{"formula": "NbMoSe3Te", "sg": "P3m1", "case": "+2% biaxial strain in the (0001) plane", "xc": "optB88-vdW", "volume [Å³/atom]": 24.1}
{"formula": "RuCo2NiSi8", "sg": "R3m, rhombohedral", "case": "-3% uniaxial strain parallel to [1-100]", "xc": "GFN1-xTB (tight binding)", "volume [Å³/atom]": 14.6}
{"formula": "Mg5Ge3O8", "sg": "Cm, monoclinic", "case": "1 GPa", "xc": "LDA", "remark": "doubtful: the cell isn't fully relaxed", "volume [Å³/atom]": 10.9}
{"formula": "Na4Cr4PAs3", "sg": "Pmm2", "xc": "PBEsol", "volume [Å³/atom]": 18.4}
{"formula": "Sc4YAl2N7", "sg": "R3m, rhombohedral", "xc": "PET-OMAD-S (machine-learned potential)", "volume [Å³/atom]": 10.8}
{"formula": "tungsten sulfoselenide", "sg": "P-6m2, hexagonal", "xc": "PBE+D3(BJ)", "volume [Å³/atom]": 18.6}
{"formula": "brookite titanium dioxide", "xc": "rigid-ion Morse (force field)", "volume [Å³/atom]": 10.8, "observed": "volume 10.72 Å³/atom (diffraction)"}
{"formula": "Zr2Ir", "sg": "I4/mcm, tetragonal", "case": "under biaxial strain of +1% in the (001) plane", "xc": "r²SCAN", "volume [Å³/atom]": 20.7}
{"formula": "WCrB8", "sg": "C2/m", "case": "+0.8% biaxial strain in the (010) plane", "xc": "PBEsol", "volume [Å³/atom]": 8.0}
{"formula": "CdI2-type tin diselenide", "case": "+1.5% uniaxial strain parallel to [11-20]", "xc": "PBE+D3", "volume [Å³/atom]": 27.0, "observed": "unstrained SnSe2 (P-3m1): volume 25.64 Å³/atom (diffraction)"}
{"formula": "zinc-blende ZnTe", "case": "under biaxial strain of +1.5% in the (110) plane", "xc": "PBEsol", "volume [Å³/atom]": 28.5, "observed": "unstrained ZnTe (F-43m): volume 28.22 Å³/atom (diffraction)"}
{"formula": "Hf2TiNbN4", "sg": "Imma, orthorhombic", "case": "Imma-ordered, unlike-pair fraction 46%", "xc": "r²SCAN", "volume [Å³/atom]": 10.9}
{"formula": "wurtzite indium antimonide", "xc": "LDA", "volume [Å³/atom]": 33.2, "observed": "InSb (F-43m): volume 33.85 Å³/atom (diffraction)"}
{"formula": "vaterite calcium carbonate (Ama2 model)", "case": "under biaxial strain of -1% in the (001) plane", "xc": "PET-OMat-S (machine-learned potential)", "volume [Å³/atom]": 12.7, "observed": "unstrained CaCO3 (Ama2): volume 12.22 Å³/atom (diffraction)"}
{"formula": "Cu2CdSnO4", "sg": "P-3m1, trigonal", "xc": "PBEsol", "volume [Å³/atom]": 14.5}
{"formula": "ordered HgS0.5Se0.5", "sg": "P3m1, trigonal", "case": "-1% uniaxial strain parallel to [0001]", "xc": "PBEsol", "volume [Å³/atom]": 27.2}